Computed values

B2 MnRh, biaxial ε∥ = -1%, (001) plane
functional: revPBE
volume: 14 Å³/atom
experiment: unstrained MnRh (Pm-3m): volume = 14.10 Å³/atom (diffraction)

gallium antimonide
functional: r²SCAN
volume: 29 Å³/atom

Sr2HfSnO6 in I4/m
functional: PBEsol
volume: 13 Å³/atom

Zn3S2Se in P3m1, +4.5% biaxial strain in the (0001) plane
functional: optB88-vdW
volume: 23 Å³/atom